HfWCrC3 in P3m1 by PET-OMat-S (machine-learned potential) => bulk modulus 263 GPa
ordered Sc0.5Ga0.5N in P4/mmm, in the ScAlN2 lattice by DFT (PBEsol) => bulk modulus 258 GPa
KBiO2 in R-3m, on the lattice of RbBiO2 by DFT (PBEsol) => bulk modulus 55 GPa
rock-salt MgS in Fm-3m by DFT (r2SCAN) => bulk modulus 80 GPa; vs observed: bulk modulus = 78.9 GPa (powder, high-pressure equation of state)
MoZr2N3 in P-3m1 by PET-OMat-S (machine-learned potential) => bulk modulus 249 GPa
ordered Ga0.5Al1.5O3 in R-3 by SevenNet-l3i5 (machine-learned potential) => bulk modulus 177 GPa
bcc tungsten by DFT (PBE) => bulk modulus 308 GPa; vs observed: bulk modulus = 311 GPa (293 K)
Nb2CoAl in F-43m by MACE-MPA-0 (machine-learned potential) => bulk modulus 158 GPa
NiCuAl in F-43m by DFT (PBE) => bulk modulus 113 GPa
ordered In0.2Ga0.4Al0.4Sb in R3m by PET-OMat-S (machine-learned potential) => bulk modulus 43 GPa
cubic barium stannate in Pm-3m, initial space group P4mm by rigid-ion Morse (force field) => bulk modulus 154 GPa; vs observed: bulk modulus = 178 GPa (cubic perovskite, powder, high-pressure x-ray diffraction)
CdSnPAs in R3m by PET-OMat-S (machine-learned potential) => bulk modulus 46 GPa